We ran rigid-ion Morse (force field) on SnSiGe2O8 (space group No. 10) (strained +3.38% in shear between [001] and [010]) (remark: without LO-TO splitting) and found that its highest-frequency Γ mode without LO–TO splitting is 960 1/cm. When GeHf2O6 (space group No. 21) (+0.5% equibiaxial strain in (100)) is calculated with DFT (PBE) (remark: without LO-TO splitting), the highest-frequency Γ mode without LO–TO splitting is 951 1/cm. We ran EAM (force field) on Pt2Co3 (space group No. 12) (remark: without LO-TO splitting) and found that its highest-frequency Γ mode without LO–TO splitting is 247 1/cm. When NbVCN (space group No. 156) is calculated with DFT (PBEsol) (remark: without LO-TO splitting), the highest-frequency Γ mode without LO–TO splitting is 740 1/cm. When SnPb6Se7 (space group No. 148) is calculated with DFT (PBE) (remark: without LO-TO splitting), the highest-frequency Γ mode without LO–TO splitting is 128 1/cm. We ran r2SCAN meta-GGA on anti-CdI2-type tantalum hemicarbide (remark: without LO-TO splitting) and found that its highest-frequency Γ mode without LO–TO splitting is 652 1/cm. We ran SevenNet-l3i5 (machine-learned potential) on TiCo2Al (space group P4/mmm) (remark: without LO-TO splitting) and found that its highest-frequency Γ mode without LO–TO splitting is 294 1/cm. We ran CHGNet 0.3.0 (machine-learned potential) on chalcopyrite magnesium silicon nitride (space group No. 122) (-1.2% equibiaxial strain in (001)) (remark: without LO-TO splitting) and found that its highest-frequency Γ mode without LO–TO splitting is 751 1/cm. As measured, unstrained MgSiN2 (wurtzite-derived orthorhombic, Pna21) has a highest zone-centre phonon of 1026 cm⁻¹ (powder, Raman). When MgZn2Br6 (space group No. 164) is calculated with PET-OMAD-S (machine-learned potential) (remark: without LO-TO splitting), the highest-frequency Γ mode without LO–TO splitting is 433 1/cm. We ran DFT (PBEsol) on TaTiC2 (space group No. 123) (in the VTaC2 lattice) (remark: without LO-TO splitting) and found that its highest-frequency Γ mode without LO–TO splitting is 693 1/cm. We ran PBE+D3(BJ) on CdHgSeTe (space group P3m1) (remark: without LO-TO splitting) and found that its highest-frequency Γ mode without LO–TO splitting is 170 1/cm. We ran PET-OMat-S (machine-learned potential) on GaAl3N4 (space group No. 221) (remark: without LO-TO splitting) and found that its highest-frequency Γ mode without LO–TO splitting is 658 1/cm. When zinc telluride (space group No. 181) is calculated with Stillinger-Weber (force field) (remark: doubtful: it relaxed to a cell whose proportions differ from the given one's by over 8%; without LO-TO splitting), the highest-frequency Γ mode without LO–TO splitting is 237 1/cm. Experimentally, ZnTe (F-43m) has a highest zone-centre phonon of 176.8 cm⁻¹ (inelastic neutron scattering at room temperature). When wurtzite gallium nitride (space group No. 186) (+1.5% equibiaxial strain in (11-20)) is calculated with Stillinger-Weber (force field) (remark: without LO-TO splitting), the highest-frequency Γ mode without LO–TO splitting is 853 1/cm. As measured, unstrained GaN (P63mc) has a highest zone-centre phonon of 692 cm⁻¹ (300 K, inelastic x-ray scattering). We ran RPBE+D3 on zinc-blende aluminum phosphide (external pressure of 6 GPa) (remark: without LO-TO splitting) and found that its highest-frequency Γ mode without LO–TO splitting is 468 1/cm. As measured, AlP (F-43m) at ambient pressure has a zone-centre TO phonon of 54.6 meV (300 K). We ran PBE+D3(BJ) on 1T-TiTe2 (space group P-3m1) (on the lattice of ZrTe2) (remark: without LO-TO splitting) and found that its highest-frequency Γ mode without LO–TO splitting is 245 1/cm. We ran PBE+D3(BJ) on sodium bifluoride (space group No. 166) (ε_[0001] = -3.6%, uniaxial) (remark: doubtful; without LO-TO splitting) and found that its highest-frequency Γ mode without LO–TO splitting is 1695 1/cm. Experimentally, unstrained NaHF2 (R-3m) has a highest zone-centre phonon of 1500 cm⁻¹ (A2u, HF2 asymmetric stretch, broad band, vibrational and neutron spectroscopy). We ran PET-OMAD-S+D3(BJ) (machine-learned potential) on CdPbI4 (space group No. 156) (+1.2% equibiaxial strain in (0001)) (remark: without LO-TO splitting) and found that its highest-frequency Γ mode without LO–TO splitting is 137 1/cm. We ran PET-OMat-S (machine-learned potential) on Nb3WO8 (space group Cmmm) (remark: without LO-TO splitting) and found that its highest-frequency Γ mode without LO–TO splitting is 689 1/cm. We ran PET-OMAD-S (machine-learned potential) on CdZnTe2 (space group P3m1) (remark: without LO-TO splitting) and found that its highest-frequency Γ mode without LO–TO splitting is 176 1/cm. When L12 Co3Pd (in the PdCu3 lattice) is calculated with PET-OMat-S (machine-learned potential) (remark: without LO-TO splitting), the highest-frequency Γ mode without LO–TO splitting is 204 1/cm. We ran MACE-MPA-0 (machine-learned potential) on CuPt-ordered GaInSb2 (external pressure of 4 GPa) (remark: without LO-TO splitting) and found that its highest-frequency Γ mode without LO–TO splitting is 214 1/cm. We ran DFT-LDA on GaInPSb (space group No. 25) (+2% equibiaxial strain in (001)) (remark: without LO-TO splitting) and found that its highest-frequency Γ mode without LO–TO splitting is 303 1/cm. We ran DFT (PBEsol) on GaAlNP (space group P3m1) (-1% biaxial strain in the (0001) plane) (remark: without LO-TO splitting) and found that its highest-frequency Γ mode without LO–TO splitting is 545 1/cm. We ran DFT (PBEsol) on aluminum antimonide (space group No. 63) (ε_[010] = -1.5%, uniaxial) (remark: without LO-TO splitting) and found that its highest-frequency Γ mode without LO–TO splitting is 245 1/cm. Experimentally, unstrained AlSb (F-43m) has a highest zone-centre phonon of 319 cm⁻¹ (infrared reststrahlen reflectivity). When LiAlO2 (space group R-3m) is calculated with DFT (PBE) (remark: without LO-TO splitting), the highest-frequency Γ mode without LO–TO splitting is 829 1/cm. When Mg5Se2Te3 (space group C2/m) is calculated with PET-OMAD-S (machine-learned potential) (remark: without LO-TO splitting), the highest-frequency Γ mode without LO–TO splitting is 223 1/cm. We ran GFN1-xTB (tight binding) on zinc-blende indium phosphide (space group No. 216) (strained +3.6% in shear between [110] and [001]) (remark: without LO-TO splitting) and found that its highest-frequency Γ mode without LO–TO splitting is 336 1/cm. When unstrained InP (zinc blende (B3), F-43m) is measured, the highest zone-centre phonon is 306.9 cm⁻¹ (confocal micro-Raman). We ran MACE-MPA-0 (machine-learned potential) on LuNbO4 (space group P21) (remark: without LO-TO splitting) and found that its highest-frequency Γ mode without LO–TO splitting is 733 1/cm. We ran DFT (PBE) on InGaN2 (space group P3m1) (at 6 GPa) (remark: without LO-TO splitting) and found that its highest-frequency Γ mode without LO–TO splitting is 657 1/cm. We ran DFT (PBEsol) on rock-salt scandium nitride (remark: without LO-TO splitting) and found that its highest-frequency Γ mode without LO–TO splitting is 306 1/cm. Experimentally, ScN (Fm-3m) has a highest zone-centre phonon of 340.7 cm⁻¹ (film, spectroscopic ellipsometry). When nickel monosilicide (space group No. 59) (+2.4% equibiaxial strain in (010)) is calculated with SevenNet-0 (machine-learned potential) (remark: doubtful: it relaxed to a cell whose proportions differ from the given one's by over 8%; without LO-TO splitting), the highest-frequency Γ mode without LO–TO splitting is 391 1/cm. As measured, NiSi (Pnma) has a highest zone-centre phonon of 398 cm⁻¹ (film, Raman scattering at room temperature).